We ran r²SCAN on the (110) facet of ordered Sn₀.₅Si₀.₅O₂ (space group I4₁/amd) (11.6 Å thick film) and found that its CBM depth below vacuum is 6.00 eV. When the (112̄0) facet of ZnSnCTe (space group R3m) (7.6 Å thick film) is calculated with revPBE, the CBM depth below vacuum is 4.21 eV. When the (11-20) surface of B2NP (space group P3m1) (8.6 Å film) is calculated with HSE06@PBE, the CBM depth below vacuum is 3.39 eV. When the (100) facet of rutile GeO₂ (space group P4₂/mnm) (4.5 Å thick film) is calculated with PBE+D3(BJ), the CBM depth below vacuum is 6.10 eV. We ran PBEsol on a two-dimensional crystal of Ge₄H (F substitution at the outermost H sites) and found that its CBM depth below vacuum is 6.88 eV. We ran r2SCAN+rVV10 on the (100) facet of SiO₂ (space group I4₁/amd) (3.5 Å thick film) and found that its CBM depth below vacuum is 2.59 eV. When SiO2 (amorphous) is measured, the electron affinity is 0.9 eV (298 K). When the (101) facet of TlSe-type TlInSe₂ (10.4 Å thick film) is calculated with PBEsol, the CBM depth below vacuum is 3.62 eV. When the (11-20) surface of Li2FCl (space group P3m1) (14.2 Å film) is calculated with optB88-vdW, the CBM depth below vacuum is 2.17 eV. When the (111) facet of Ge (H-passivated thin film, t = 19.7 Å) is calculated with PBEsol, the CBM depth below vacuum is 4.10 eV. We ran PBEsol on the (001) facet of AlPO₄ (space group P2₁) (9.0 Å thick film) and found that its CBM depth below vacuum is 4.18 eV. When the (001) surface of AgP2 (space group P21/c) (14.2 Å film) is calculated with HSE06@PBE (remark: doubtful: the step to a band edge, which was taken from another method's bands, may not hold here), the CBM depth below vacuum is 4.97 eV. When the (112̄0) facet of BaAg₂S₂ (space group P3̄m1) (6.5 Å thick film) is calculated with PBEsol, the CBM depth below vacuum is 2.79 eV. When the (101̄0) facet of 2H-GaAs (3.4 Å thick film) is calculated with PBEsol, the CBM depth below vacuum is 3.38 eV. Measurements on GaAs (F-43m) find an electron affinity of 4.07 eV (p-type). When the (112̄0) facet of C₂Si (space group P3m1) (5.9 Å thick film) is calculated with WC, the CBM depth below vacuum is 4.68 eV. When the (101̄0) facet of MgLiP (space group P6̄2m) (11.3 Å thick film) is calculated with PBE, the CBM depth below vacuum is 3.13 eV. When the (112̄0) facet of ordered ZnSe₀.₅Te₀.₅ (space group P3m1) (8.2 Å thick film) is calculated with HSE06@PBE, the CBM depth below vacuum is 3.10 eV. We ran PBE+D3(BJ) on the (112̄0) facet of Ga₂NP (space group R3m) (3.6 Å thick film) and found that its CBM depth below vacuum is 3.41 eV. We ran LDA on a sheet of HfZr2Se6 (space group C2/m) (1 layer) and found that its CBM depth below vacuum is 5.41 eV. When the (001) facet of CdBiS₂Cl (space group Pnma) (6.3 Å thick film) is calculated with PBEsol, the CBM depth below vacuum is 4.39 eV. When the (11-20) surface of Ga2AlAs3 (space group P3m1) (10.2 Å film) is calculated with PBE, the CBM depth below vacuum is 4.23 eV. We ran PBEsol on the (110) facet of TlPbI₃ (space group Cmcm) (8.7 Å thick film) and found that its CBM depth below vacuum is 3.46 eV. We ran PBEsol on the (010) surface of In4N3Cl3 (space group Cm) (7.6 Å film) and found that its CBM depth below vacuum is 5.29 eV. When the (001) facet of InSe (space group Pnnm) (4.1 Å thick film) is calculated with PBEsol, the CBM depth below vacuum is 4.21 eV. Experiment gives InSe (layered, R3m) an electron affinity of 4.45 eV (few layers). When the (112̄0) facet of ordered Cd₀.₅Zn₀.₅Se (space group P3m1) (6.2 Å thick film) is calculated with LDA, the CBM depth below vacuum is 3.98 eV. When the (112̄0) facet of ordered Mg₀.₅Zn₀.₅Te (space group P3m1) (8.8 Å thick film) is calculated with HSE06@PBE, the CBM depth below vacuum is 3.01 eV. We ran vdW-DF-C09 on the (010) facet of RhMnS₄ (space group P2₁/c) (11.0 Å thick film) (remark: doubtful) and found that its CBM depth below vacuum is 4.77 eV. We ran PBEsol on the (100) facet of ZrSiO₄ (space group I4̄m2) (5.6 Å thick film) and found that its CBM depth below vacuum is 2.68 eV. We ran PBEsol on the (100) facet of orthorhombic BiF₃ (9.8 Å thick film) and found that its CBM depth below vacuum is 3.32 eV. When a two-dimensional crystal of ordered GeSe₀.₅S₀.₅ (space group Pmc2₁) (layer count 1) is calculated with rev-vdW-DF2, the CBM depth below vacuum is 3.48 eV. We ran PBEsol on the (110) facet of Si₂CGe (space group I4̄2d) (3.5 Å thick film) and found that its CBM depth below vacuum is 4.30 eV. When the (112̄0) facet of MgSiN₂ (space group P3m1) (4.7 Å thick film) is calculated with PBE, the CBM depth below vacuum is 3.62 eV. We ran HSE06@PBE on a slab cut parallel to the (001) plane of MgS (roughly 10 Å in thickness, outermost Mg sites occupied by Sn) and found that its CBM depth below vacuum is 3.43 eV.